PBEsol+D3(BJ) predicts that Cl6Cu2Sn (R3) ((0001) biaxial strain, ε = +3%) has a calculated smallest direct gap of 0.696 eV.

HSE06 gives MgSe2Sn (P63mc) a calculated smallest direct gap of 2.061 eV.

HISS+SOC predicts that Ge2S2Sb2Te3 (R3m) has a calculated smallest direct gap of 0.460 eV.

TASK gives Ga3O8ScZn2 (R-3m) a calculated smallest direct gap of 4.450 eV.

HSE06 predicts that AgF5K2Rb2 (C2/m) has a calculated smallest direct gap of 4.878 eV.

mBJ gives Mg5ZnO6 (P-6m2) (at 4 GPa) a calculated smallest direct gap of 4.733 eV.

HSEsol gives aluminum phosphide (P42/mnm) (-1.5% strain applied along the [001] axis) a calculated smallest direct gap of 2.756 eV. Experimentally, unstrained AlP (cubic, F-43m) has a smallest direct gap of 3.6 eV (4.2 K, at Γ point).

optPBE-vdW predicts that CdF6Pb (R-3) has a calculated smallest direct gap of 2.294 eV.

HSE06 predicts that InNa3P2 (Ibam) has a calculated smallest direct gap of 1.525 eV. Measurements on InNa3P2 (P21/c) find a band gap of 1.37 eV (powder, UV-Vis reflectance).

HSE12 predicts that CdPb5S6 (P-3m1) has a calculated smallest direct gap of 1.192 eV.

GW (G₀W₀@HSE06) gives CaClO2Sb (P21/m) ((001) biaxial strain, ε = -1%) a calculated smallest direct gap of 5.895 eV.

LDA predicts that h-boron nitride (+4.5% shear, axes [0001] and [1-100]) has a calculated smallest direct gap of 4.289 eV. In the lab, BN (hexagonal (layered), P63/mmc) shows a smallest direct gap of 6.42 eV (film, 300 K, photocurrent excitation spectroscopy).

B3PW91 gives CsKPdCl4 (Pmmm) (+3% biaxial strain in the (001) plane, other dimensions held) a calculated smallest direct gap of 3.580 eV.

PBEsol predicts that KBaSeBr (P4/mmm) (on the lattice of KBaSeCl) has a calculated smallest direct gap of 2.127 eV.

HSE06+D3 predicts that β-indium monoselenide (P63/mmc) (+0.5% strain applied along the [11-20] axis) has a calculated smallest direct gap of 1.235 eV. In the lab, unstrained InSe (P63/mmc) shows a band gap of 1.34 eV (single crystal, 17 K, optical absorption edge).

r2SCAN0 predicts that O4Sn3Zn (Amm2) ((001) biaxial strain, ε = -2%) has a calculated smallest direct gap of 3.662 eV.

HSE06 gives beryllium oxide (I4/m) a calculated smallest direct gap of 8.291 eV. In the lab, BeO (P63mc) shows a band gap of 10.59 eV (ground-state structure, not zinc-blende; at Γ).

PBE0-1/3 gives Hg6S3Se2Te (R3m) (remark: doubtful: the k-mesh, or the interpolation on it, may be too coarse) a calculated smallest direct gap of 0.314 eV.

SCAN+rVV10 gives IBr3 (P-1) a calculated smallest direct gap of 1.209 eV.

LDA gives AuKTe2 (P4/mbm) a calculated smallest direct gap of 0.892 eV.

HSE06 predicts that AgLu2OP2 (C2/m) has a calculated smallest direct gap of 0.440 eV.

r²SCAN predicts that PbGe4O9 (C2) has a calculated smallest direct gap of 4.460 eV.

HISS gives In3Al3NP5 (P3m1) (at 4.5 GPa) a calculated smallest direct gap of 0.716 eV.

HISS+SOC gives As2BIn2Sb (Imm2) a calculated smallest direct gap of 0.961 eV.